YZn3Cu2 [Cmmm] was studied in DFT (r2SCAN), where its theoretical density equals 7.263 g/cm^3, its average nearest-neighbor distance equals 2.594 angstrom, its a equals 5.096 angstrom, its lattice constant b equals 9.021 angstrom, its cell parameter along the c axis equals 4.099 angstrom and its average Cu-site bond length (8 nearest neighbors) equals 2.539 angstrom.
Within HISS, Cd5MgS4Se2 [P-3m1] is found to have a cell volume per atom of 21 Å^3/atom.
Within DFT (r2SCAN), cubic PdZrBa$_2$O$_6$ [#225] is found to have an a of 8.191 angstrom, a theoretical density of 6.869 g/cm^3 and an average nearest-neighbor distance of 2.197 angstrom.
Within PET-OMat-S (machine-learned potential), chalcopyrite InCuSe$_2$ [#122] (remark: without LO-TO splitting) is found to have a highest optical phonon frequency at Γ of 197 1/cm. Experiment gives it a highest zone-centre phonon of 212 cm⁻¹ (unpolarised far-infrared reflectivity).
tetragonal Pt$_2$ScYMg [#119] (under biaxial strain of +0.5% in the (001) plane) was studied in PET-OMat-S (machine-learned potential) (remark: without LO-TO splitting), where its highest optical phonon frequency at Γ equals 330 1/cm.
hexagonal AlGaAu$_2$Zr$_2$ [#187] was studied in DFT (LDA) (remark: doubtful: it includes the strain energy of another functional's geometry), where its formation energy from the elements equals -0.6 eV per atom.
monoclinic HgLi$_2$SiSe$_3$Te [#8] was studied in PET-OMat-S (machine-learned potential), where its B$_0$ equals 31 GPa.
orthorhombic AlLiSi$_2$O$_6$ [#21] was studied in DFT (PBEsol), where its calculated bandgap energy equals 4.9 eV.
Within PET-OMAD-S (machine-learned potential), monoclinic Ga$_3$InBNP$_4$ [#8] is found to have a polycrystalline transverse sound velocity of 3.404 km s⁻¹ and a Θ$_D$ (elastic) of 437.3 K.
kesterite Cu2ZnSnSe4 [I-4] (at 6 GPa) was studied in evGW0@r²SCAN, where its calculated bandgap energy equals 0.5 eV. In the lab, Cu2ZnSnSe4 (I-4) at ambient pressure shows a band gap of 1.0 eV (direct).
Within MACE-MPA-0 (machine-learned potential), SrAgZn2Al [Imm2] is found to have a cell volume per atom of 22 Å^3/atom.
Within HISS+SOC, tetragonal CoRuHfP$_2$ [#119] is found to have a density of states within about 0.2 eV of the Fermi energy of 0.260 states/eV per atom.
Within DFT (PBEsol), trigonal ordered In<sub>0.5</sub>Ga<sub>0.25</sub>Al<sub>0.25</sub>As [P3m1, #156] is found to have a cell volume per atom of 25 Å^3/atom.
orthorhombic MoNb$_4$Ta [#65] (uniaxial strain ∥ [100]: -2%) was studied in hybrid DFT (HSE06), where its calculated bandgap energy equals 0.0 eV.
Ti3V2CrN6 [C2/m] was studied in DFT (PBEsol), where its cell volume per atom equals 9 Å^3/atom.
orthorhombic Co$_2$C [#58] (uniaxial strain ∥ [100]: +1.2%) was studied in DFT (r2SCAN), where its cell volume per atom equals 9 Å^3/atom. Experimentally, unstrained Co2C (Pnnm) has a volume of 9.38 Å³/atom (diffraction).
rhombohedral ZnGaPdLa [#160] was studied in DFT (PBEsol), where its formation energy from the elements equals -0.6 eV per atom.
cubic MgCa$_3$N [#221] (at the lattice parameters of Sr$_3$MgN) was studied in HSE12+SOC, where its density of states within about 0.2 eV of the Fermi energy equals 0.439 states/eV per atom.
orthorhombic MgSi$_2$O$_5$ [#63] was studied in PET-MAD-S 1.6 (machine-learned potential) (remark: without LO-TO splitting), where its highest optical phonon frequency at Γ equals 920 1/cm.
Within DFT (PBEsol), tetragonal Ti$_2$Ba$_3$O$_6$ [#139] is found to have a density of states within about 0.4 eV of the Fermi energy of 0.443 states/eV per atom, a Voigt–Reuss–Hill shear modulus of 56.62 GPa, a VRH Young's modulus of 144.8 GPa, a second-order elastic constant C$_{11}$ of 214.5 GPa, a second-order elastic constant C$_{12}$ of 99.40 GPa and a second-order elastic constant C$_{13}$ of 60.86 GPa.
Within PBEsol+DMFT, orthorhombic Cr$_4$N [#65] (under an applied pressure of 5 GPa) is found to have a max. long-lived d moment (PM state) of 0.475 Bohr magnetons, a largest instantaneous d-shell magnetic moment of 2.097 Bohr magnetons and a mass enhancement m*/m of 1.481.
Within DFT (PBEsol), orthorhombic NiMo [#51] is found to have a density of states within about 0.2 eV of the Fermi energy of 0.873 states/eV per atom, an avg. Fermi velocity v$_F$ of 3.451 10⁵ m/s, a direction-averaged Drude plasma frequency of 5.439 eV and a direction-averaged ρλ of 7.623 10⁻¹⁶ Ω m².
rhombohedral VTaNb$_2$C$_4$ [#166] was studied in DFT (PBEsol), where its second-order elastic constant C$_{33}$ equals 551.1 GPa, its second-order elastic constant C$_{44}$ equals 250.8 GPa, its Poisson's ratio (Hill) equals 0.227, its longitudinal wave speed c$_L$ in a polycrystal equals 8.130 km s⁻¹, its polycrystalline transverse sound velocity equals 4.830 km s⁻¹ and its Θ$_D$ (elastic) equals 728.3 K.
Within MACE-MPA-0 (machine-learned potential), tetragonal SnIn$_2$ZnP$_4$ [#121] is found to have a second-order elastic constant C$_{44}$ of 39.33 GPa, a Poisson's ratio (Hill) of 0.313, a longitudinal wave speed c$_L$ in a polycrystal of 4.897 km s⁻¹, a polycrystalline transverse sound velocity of 2.556 km s⁻¹ and a Θ$_D$ (elastic) of 291.0 K.
Within DFT (PBEsol), orthorhombic SnGa$_2$ZnN$_4$ [#25] is found to have a cell volume per atom of 12 Å^3/atom.
Within DFT (PBEsol), tetragonal InZn$_2$AgS$_4$ [#121] is found to have a B$_0$ of 71 GPa.
Within BEEF-vdW, tetragonal MgSrSi$_3$ [#119] (at the lattice parameters of SrMgAl$_3$) is found to have a density of states within about 0.2 eV of the Fermi energy of 0.285 states/eV per atom.
Within hybrid DFT (HSE06), RhPt5 [C2/m] is found to have a calculated bandgap energy of 0.0 eV.
rhombohedral Au$_2$W$_3$Ti$_3$ [#155] was studied in DFT (PBEsol) (remark: without LO-TO splitting), where its highest optical phonon frequency at Γ equals 316 1/cm.
tetragonal Ir$_2$Mo$_5$Ta [#115] was studied in MACE-MPA-0 (machine-learned potential) (remark: without LO-TO splitting), where its highest optical phonon frequency at Γ equals 212 1/cm.
Within hybrid DFT (HSE06), monoclinic SnHgAgCuSe$_2$Te$_2$ [#5] ((010) plane strained biaxially by +1.6%, remaining dimensions unchanged) is found to have an energy relative to the unstrained structure of 4.523 meV/atom and an average in-plane stress (tensile positive) of 1.484 GPa.
Within r²SCAN+D3(BJ), BeCdSSe [Pmc21] is found to have a directionally averaged hole effective mass (harmonic mean) of 0.481 m_0.